Formula	Space group	System	Functional	Remark	Result	experiment
BaAgAuS2	Cmme	-	B1WC	-	calculated smallest direct gap 1.677 eV	-
ordered Sc0.25In0.25Ga0.5N	C2/m	with the lattice vectors of ScInAl2N4	HSE06	-	calculated smallest direct gap 3.347 eV	-
bismuth dioxide (BiO2)	C2/c	under uniaxial strain of -0.8% in the [100] direction	r²SCAN+rVV10	-	calculated smallest direct gap 1.744 eV	unstrained BiO2 (C2/c): optical gap = 2.0 eV (at an unstated temperature)
Ga6AlSb7	I-4m2	-	AM05	doubtful: the gap is so narrow that the bands may be crossed or inverted	calculated smallest direct gap 0.137 eV	-
ordered In0.5Al0.5N	R3m	-	MN15-L	-	calculated smallest direct gap 1.080 eV	In0.5Al0.5N (alloy, wurtzite, P63mc): optical gap = 2.56 eV (film, sputtered on sapphire, degenerate n-type 10^20-10^21 cm-3, Burstein-Moss shifted)
Zr3TiO8	P-43m	-	LDA	-	calculated smallest direct gap 3.328 eV	-
ordered BaSe0.5Te0.5	R-3m	with the lattice vectors of Pb2SeTe	HSE06	-	calculated smallest direct gap 1.988 eV	-
Na2LaBiTeS3	Pm	uniaxially strained by +1% along [001], zero transverse strain	r²SCAN+rVV10+SOC	-	calculated smallest direct gap 1.736 eV	-
Zn3Cd2In2S8	F222	-3.6% biaxial strain in the (001) plane	HSEsol	-	calculated smallest direct gap 2.278 eV; total energy per atom referenced to zero strain 14.22 meV/atom; average in-plane stress (tensile positive) -2.932 GPa	-
titanium orthosilicate (TiSiO4)	Cmmm	-	TASK	-	calculated smallest direct gap 1.929 eV	-
YHBr2	P6_3/mmc	-	LDA (VWN)	-	calculated smallest direct gap 3.278 eV	-
Cu2MgCl4	P-42m	-	PBEsol0	-	calculated smallest direct gap 4.083 eV	-